{"formula": "Hf2N2Se", "sg": "P-3m1", "xc": "hybrid DFT (HSE06)", "theoretical band gap [eV]": 1.45}
{"formula": "Hf2ZrTeS4Se", "sg": "Cm", "xc": "HSE06+D3(BJ)", "volume [Å³/atom]": 23.2}
{"formula": "RbCdAs", "sg": "P4/nmm", "xc": "hybrid DFT (HSE06)", "theoretical smallest direct gap [eV]": 0.937}
{"formula": "NaAuICl", "sg": "R3m", "xc": "G0W0+BSE", "binding energy of the lowest direct exciton [eV]": 1.165, "refractive index at 589 nm with excitons": 1.844}
{"formula": "Mg2Zn3O5", "sg": "I-4m2", "xc": "rigid-ion Morse (force field)", "lowest optical phonon at the zone centre (negative if imaginary) [cm⁻¹]": 98.57}
{"formula": "Nb3Rh", "sg": "Pm-3n", "xc": "DFT (r2SCAN)", "remark": "without LO-TO splitting", "highest zone-center phonon frequency [cm-1]": 304}
{"formula": "Li4Se3S", "sg": "P3m1", "case": "+5.4% shear strain between [0001] and [11-20]", "xc": "DFT (LDA)", "energy relative to the unstrained cell [meV/atom]": 1.025, "shear stress [GPa]": 0.303}
{"formula": "Nb2CuCS2", "sg": "P3m1", "case": "-1% biaxial strain in the (11-20) plane", "xc": "DFT (r2SCAN)", "volume [Å³/atom]": 14.5}
{"formula": "Mg2LiGaS4", "sg": "I-42m", "xc": "DFT-PBEsol", "formation energy [eV/atom]": -1.23}
{"formula": "CrMo", "sg": "Fd-3m", "xc": "DFT (LDA)", "formation energy [eV/atom]": 0.09}
{"formula": "Cu", "sg": "Fm-3m", "expt.": "volume 11.81 Å³/atom (diffraction)", "xc": "AM05", "volume [Å³/atom]": 11.3}
{"formula": "Ti4HfC4", "sg": "I4/m", "xc": "DFT (r2SCAN)", "formation energy [eV/atom]": -1.00}
{"formula": "BaSrCu4O4", "sg": "I-4m2", "xc": "DFT-PBEsol", "bulk modulus [GPa]": 79}
{"formula": "Ag2HOCl", "sg": "P4mm", "xc": "rVV10", "density of states within about 0.2 eV of the Fermi level [states/eV per atom]": 0.092, "shear modulus (Hill average) [GPa]": 3.80, "Young's modulus (Hill average) [GPa]": 11.08, "elastic constant C11 [GPa]": 71.39, "elastic constant C12 [GPa]": 65.95, "elastic constant C13 [GPa]": 35.58}
{"formula": "KGeSb", "sg": "P6_3mc", "xc": "hybrid DFT (HSE06)", "theoretical band gap [eV]": 0.76}
{"formula": "SrCaPt2Ga2", "sg": "P-3m1", "xc": "hybrid DFT (HSE06)", "formation energy [eV/atom]": -0.89}
{"formula": "Sc2Pd2AgAu", "sg": "Amm2", "xc": "DFT-PBEsol", "volume [Å³/atom]": 17.1}
{"formula": "MgSc2SiN4", "sg": "I-42m", "xc": "DFT-PBEsol", "volume [Å³/atom]": 12.5}
{"formula": "PbZn3TeSSe2", "sg": "Cm", "xc": "DFT-PBEsol", "theoretical band gap [eV]": 1.06}
{"formula": "Sc2AuAg", "sg": "P4/mmm", "xc": "DFT (LDA)", "density of states within about 0.2 eV of the Fermi level [states/eV per atom]": 0.831, "mean Fermi velocity [10⁵ m/s]": 4.005}
{"formula": "Ti6O", "sg": "P-31m", "case": "+1% uniaxial strain along [11-20]", "xc": "DFT (r2SCAN)", "theoretical band gap [eV]": 0.00}
{"formula": "AgZrZnSn", "sg": "Pmmm", "xc": "DFT (r2SCAN)", "electron-phonon coupling constant λ": 0.281, "electrons' mean free path at 300 K [nm]": 11.29}
{"formula": "CsCuC2", "sg": "P4_2/mmc", "xc": "r2SCAN+SOC", "volume [Å³/atom]": 28.0}
{"formula": "ZrSn2S3Se3", "sg": "P3m1", "xc": "r2SCAN+rVV10", "hole mass (harmonic mean over directions) [m_e]": 0.355}